At the r2SCAN meta-GGA level, HfFe4N5 (P3m1) shows a formation energy per atom of -0.5 eV per atom. At the DFT (PBE) level, Ti4ZrN5 (C2/m) shows a calculated density of 5.78 g/cm3, a signed distance to the hull of all other phases (positive above) of 33 meV/atom, an atomisation energy per atom of 7.06 eV per atom and a DOS at EF of 0.43 per eV per atom. At the r²SCAN+rVV10 level, NbRe2Sb (Fm-3m) shows a calculated density of 14.90 g/cm3, an atomisation energy per atom of 6.23 eV per atom and a DOS at EF of 0.238 per eV per atom. At the r²SCAN+rVV10 level, Mg2SiSe4 (I-4) shows a magnetic moment of 0.0 μ_B/atom. According to r2SCAN meta-GGA, Y2AuZn (P4/mmm) (no spin) has a formation energy per atom of -0.7 eV per atom. At the r2SCAN meta-GGA level, SrZnF4 (I41/a) shows a calculated density of 4.41 g/cm3, a signed distance to the hull of all other phases (positive above) of 17 meV/atom and an atomisation energy per atom of 4.53 eV per atom. According to r2SCAN meta-GGA, Co5S6 (R-3) has a formation energy per atom of -0.4 eV per atom. According to HSE06 hybrid DFT, AlIn2P3 (I-4m2) has a calculated bandgap of 2.1 eV. According to r²SCAN+D4, IrTeCl (Pnma) has a magnetic moment of 0.0 μ_B/atom. At the r²SCAN+rVV10 level, chalcopyrite silver gallium telluride shows a volume per atom of 30 A^3/atom. As measured, it has a volume of 29.51 Å³/atom (diffraction). At the r2SCAN meta-GGA level, cubic GaRuMn2 shows a largest local moment of 3.69 μB, a magnetisation μ0M of 0.00 T, a magnitude of the spin polarization at the Fermi level of 0.0 % and an energy change from FM to the most stable non-FM ordering of -166 meV per magnetic atom. Experimentally, GaRuMn2 (C1b, F-43m) has a saturation magnetisation of 0.093 T (film on MgO). At the r²SCAN+rVV10 level, HgAgKI4 (I-4) shows a magnetic moment of 0.0 μ_B/atom. At the r²SCAN+U level, Rb2AgNiF6 (I4/mmm) (remark: the magnetic order is undecided) shows a largest local moment of 1.62 μB, a magnetisation μ0M of 0.08 T and an energy change from FM to the most stable non-FM ordering of 6 meV per magnetic atom. According to DFT (PBE), Re11Pd2Al7 (P4/mmm) has a volume per atom of 15 A^3/atom. According to r2SCAN meta-GGA, Co7Fe6Y (R-3c) has a calculated density of 7.67 g/cm3, a signed distance to the hull of all other phases (positive above) of 118 meV/atom, an atomisation energy per atom of 4.74 eV per atom and a DOS at EF of 0.61 per eV per atom. According to r²SCAN+rVV10, ReBr4 (rhenium tetrabromide) (Cmmm) has a volume per atom of 28 A^3/atom. At the r2SCAN meta-GGA level, ScZr6In (Pmmn) shows a volume per atom of 23 A^3/atom. At the r2SCAN meta-GGA level, PdCa3 (Pnma) shows a magnetic moment of 0.0 μ_B/atom. According to r²SCAN+rVV10, Co2KTe2 (Cmmm) has a magnetic moment of 0.0 μ_B/atom. At the r²SCAN+rVV10 level, Fe2CoIr (Fm-3m) shows a volume per atom of 13 A^3/atom. According to HSEsol, RbLaBr4 (R-3m) has a formation energy per atom of -2.1 eV per atom. According to r²SCAN+U, MnRhO3 (R-3) has a calculated bandgap of 0.0 eV. According to r²SCAN+rVV10, Sr(OH)F (strontium hydroxyfluoride) (P63mc) has a formation energy per atom of -2.8 eV per atom. At the a learned potential, on a structure that the potential relaxed and DFT didn't level, CoTiB (P-62m) shows a volume after relaxation with a machine-learning interatomic potential instead of DFT of 10.20 A^3/atom, a MLIP formation energy (MLIP-relaxed structure, no DFT relaxation) of -0.662 eV per atom and an energy relative to competing phases from a machine-learning potential, on a geometry optimized with the potential but not with DFT of 2 meV/atom.